Formula	Space group	Case	Functional	Remark	Result	experiment
BaYCo2O5	P4/mmm	spins alternating (001) planes	HSE06 hybrid DFT	-	maximum local spin moment 2.336 Bohr magnetons	-
Co-Ni-Cu compound CoNi3Cu4	Cmm2	-	BEEF-vdW	-	V/N 11.6 Å³/atom	-
SrPbO3	I4/mcm	on the lattice of SrRuO3	DFT (PBEsol)	-	computed VBM–CBM gap 0.82 eV	unstrained SrPbO3 (Pnma): band gap = 1.76 eV (optical)
Bi3ScS3Te3	Pm	-	r²SCAN+rVV10	-	reciprocal of the direction-averaged inverse hole effective mass 0.289 m₀	-
barium copper bismuth sulfide (BaCuBiS3)	P2_1/m	ε_[010] = +1.5%, uniaxial	HSE06 hybrid DFT	-	computed E_g (direct) 1.810 eV	-
AuS2Cl	C2221	-0.5% uniaxial strain along [100]	PBEsol+D3	-	CBM effective mass 0.43 m₀	-
Sr-Ag-Al-Ga compound SrAgAl3Ga3	P4mm	biaxial ε_∥ = -0.5%, (100) plane	HSE06 hybrid DFT	-	ΔE vs. the undeformed cell 0.360 meV/atom; mean biaxial stress (tension positive) -0.570 GPa	-
MgGeSi2N4	I-4	-	optB86b-vdW	-	V/N 11.5 Å³/atom	-
GeSi3C3	R3m	at 5 GPa	MS-B86bl	-	computed VBM–CBM gap 0.00 eV	-
C2H8ClN5O	P-1	ε_[001] = -4.5%, uniaxial	rVV10	doubtful: the cell isn't fully relaxed	CBM effective mass 3.97 m₀	-
indium gallium aluminum antimonide (In2Ga4AlSb7)	R3m	biaxial ε_∥ = +3%, (11-20) plane	r2SCAN meta-GGA	-	ΔE vs. the undeformed cell 17.24 meV/atom; mean biaxial stress (tension positive) 2.914 GPa	-
Ba3Cu6SiGe2	C2/m	biaxial ε_∥ = +2.25%, (001) plane	r2SCAN meta-GGA	doubtful	ΔE vs. the undeformed cell 12.33 meV/atom	-
scandium indium telluride (ScInTe3)	Cmc2_1	-	M08-HX	-	computed E_g (direct) 3.638 eV	-
double perovskite Ba2YSbO6	-	-	SCAN+rVV10	-	CBM effective mass 0.42 m₀	-
lead mercury zinc telluride (PbHgZnTe3)	I4mm	-	HSE06 hybrid DFT	-	density of states N(E) averaged over approximately E_F ± 0.2 eV 0.395 states/eV per atom	-
TiW2Mn	P4/nmm	+2.4% biaxial strain in the (001) plane	DFT (PBEsol)	doubtful: two programs disagree under PBEsol	imaginary refractive index (589 nm) 3.926	-
Ti-W-Mn compound TiWMn	I4mm	-	r2SCAN meta-GGA	-	density of states N(E) averaged over approximately E_F ± 0.2 eV 0.391 states/eV per atom; ⟨v_F⟩ 5.570 10⁵ m/s	-
MgCdH4F8	F222	-	EV93	-	CBM effective mass 0.62 m₀	-
LiCuBi2O2S2	P-4m2	-	rev-vdW-DF2	-	lowest zone-center optical phonon frequency (negative if imaginary) 52.73 cm-1; photon energy at which the absorption coefficient reaches 10 μm⁻¹ 2.066 eV; reflectivity at 589 nm 37.34 %; optical constant n at 589 nm 4.064; imaginary refractive index (589 nm) 0.549; optical constant n at 193 nm 1.803	-
C8H5ClN4	P-1	at 3 gigapascals	rVV10	-	V/N 9.4 Å³/atom	C8H5ClN4 (P-1) at ambient pressure: volume = 11.48 Å³/atom (187 K, diffraction)
Cu-Ga compound Cu3Ga2	P-3m1	-	DFT (PBEsol)	-	E_form -0.08 eV atom⁻¹	-
bismuth oxide (BiO2)	C2/c	biaxial ε_∥ = +1.5%, (100) plane	optB88-vdW	doubtful	reciprocal of the direction-averaged inverse hole effective mass 2.076 m₀	-
Ti-Ni-Ga compound Ti4Ni5Ga	P4/mmm	-	HSE06 hybrid DFT	-	computed VBM–CBM gap 0.00 eV	-
Fe2TeO6	P42/mnm	-	optB88-vdW	-	density of states N(E) averaged over approximately E_F ± 0.4 eV 0.635 states/eV per atom; spin polarization P close to the Fermi level -22.26 %; maximum local spin moment 3.435 Bohr magnetons	ordered moment = 4.19 μB (powder, for Fe, 4.2 K, neutron diffraction)
strontium iridium rhodium oxide (SrIrRhO6)	P-31m	-	DFT-LDA	-	density of states N(E) averaged over approximately E_F ± 0.4 eV 0.779 states/eV per atom; maximum local spin moment 0.001 Bohr magnetons	-
chromium cobalt germanide (CrCo2Ge)	P4/mmm	biaxial ε_∥ = +1.6%, (110) plane	WC	-	net magnetization 1.00 Bohr magnetons per atom	-
Mg2SiO4	P-3m1	-2.4% equibiaxial strain in (0001), other strain components zero	r²SCANh	-	computed E_g (direct) 6.834 eV	unstrained Mg2SiO4 (forsterite, Pnma): band gap = 8.7 eV (300 K, normal-incidence specular reflectance)
beryllium mercury zinc telluride (Be2HgZn2Te5)	I-4m2	-	GW (G₀W₀@r²SCAN)	-	computed E_g (direct) 2.211 eV	-
Nb-Ir-Pd compound Nb5Ir4Pd	P4/mmm	ε_[001] = +1%, uniaxial	MS0	-	computed VBM–CBM gap 0.00 eV	-
Ba2IrScO6	Fm-3m	-	MS0	-	E_form -2.56 eV atom⁻¹	-
Ca-Mg-Ag-Al compound Ca2MgAg4Al3	P-4m2	-	r2SCAN meta-GGA	-	E_form -0.24 eV atom⁻¹	-
Mg-Pd-Ag compound MgPd2Ag	Fm-3m	-	HSE06 hybrid DFT	-	computed VBM–CBM gap 0.00 eV	-